## ScSbF6 (P2_1)
r²SCAN+rVV10 results
formation energy: -3.37 eV/atom

## Ta2Ni4Ir3Se (I4/mmm)
r²SCAN+rVV10 results
formation energy: -0.48 eV/atom

## ScIrH3 (P4/mbm)
DFT (r2SCAN) results
mass that it can give off as H2: 1.26 %

## Ru3Pd (Pm-3m)
DFT (r2SCAN) results
net magnetic moment: 0.00 μB/atom

## ordered Cs0.75Na0.25Ge0.5Si0.5 (Pnma), (001)-oriented surface
DFT (r2SCAN) results
ionization energy: 2.16 eV

## BaCo4N2 (C2/m)
DFT (r2SCAN) results
remark: the magnetic order is undecided
net magnetic moment: 1.07 μB/atom

## ZrO2 (Pbca)
DFT (r2SCAN) results
volume: 13.3 Å³/atom
observed: ZrO2 (P21/c): volume = 11.73 Å³/atom (298 K, diffraction)

## PaSb (R-3m)
r²SCAN+rVV10 results
density: 9.88 g/cm³
energy above competing phases: 42 meV/atom
cohesive energy: 5.40 eV/atom
states at Fermi level: 0.26 per eV per atom

## MnRh (Pm-3m)
r²SCAN+rVV10 results
remark: the magnetic order is undecided
largest atomic moment: 3.68 μB
magnetisation: 1.77 T
size of the spin polarisation at Fermi level: 69 %
lead of parallel spins over the best other order: 5 meV per magnetic atom
observed: MnRh (tetragonal CuAu (L1_0) type, P4/mmm): ordered moment = 2.3 μB (for Mn, 77 K, neutron diffraction)

## Zr2ON2 (Immm)
DFT (r2SCAN) results
density: 5.37 g/cm³
cohesive energy: 7.05 eV/atom

## BaMnCu2Ge (P4/nmm)
DFT (r2SCAN) results
volume: 20.3 Å³/atom

## ReB2-type MnB2 (P63/mmc), (11-22) surface
DFT (r2SCAN) results
work function: 3.62 eV
observed: MnB2 (P6/mmm): work function = 4.14 eV (probably effective work function, thermionic emission)

## BaCo2O3 (Cmc2_1)
r²SCAN+U results
net magnetic moment: 0.00 μB/atom

## ErYO2(SeO4) (Cc)
r²SCAN+rVV10 results
density: 6.62 g/cm³
energy above competing phases: 0 meV/atom

## NiAlTaO6 (P6322)
r²SCAN+U results
density: 7.01 g/cm³
energy above competing phases: 183 meV/atom

## CHPNF5 (Pnma)
G0W0@r²SCAN results
computed least direct gap by G0W0 with spin-orbit coupling: 12.92 eV
computed excess of the least direct gap over the band gap by G0W0 with spin-orbit coupling: 0.06 eV